Calculated properties

1. MoS2, sheet: RPBE ionization potential (IP) 5.73 eV
2. RbFeMo2O8 (P-3m1), -1.5% uniaxial strain along [1-100]: DFT-LDA largest atomic spin magnetic moment 0.884 μB, total energy per atom referenced to zero strain 1.065 meV per atom, σ (uniaxial, tension positive) -1.529 GPa; vs expt.: unstrained RbFeMo2O8 (P-3): ordered moment = 3.9 μB (for Fe)
3. orthorhombic ordered Zr0.75Ti0.25O2 (Amm2), at 12 GPa: DFT (PBEsol) atomic volume 10.2 A^3/atom
4. triclinic In2PO5 (P-1), -1% biaxial strain in the (001) plane: DFT (PBE) hole effective mass mh* harmonically averaged over directions 2.391 m_e
5. monoclinic ordered SnS0.375Se0.625 (C2/m): DFT (r2SCAN) avg. NN distance at the Sn site (6 neighbors) 2.969 angstrom
6. tetragonal AlGa2P3 (I-4m2), -1% biaxial strain in the (110) plane: HSE06@PBE theoretical direct band gap 2.409 eV
7. BaMnWSiO6 (F-43m): CHGNet 0.3.0 (machine-learned potential) lowest optical phonon frequency at Γ (imaginary shown as negative) -325.5 cm-1
8. tetragonal ordered PbS0.25Se0.75 (I4/mmm): hybrid DFT (HSE06) (remark: doubtful: it includes the strain energy of another functional's geometry) relative energy vs. Pmm2 ordering 0.221 meV per atom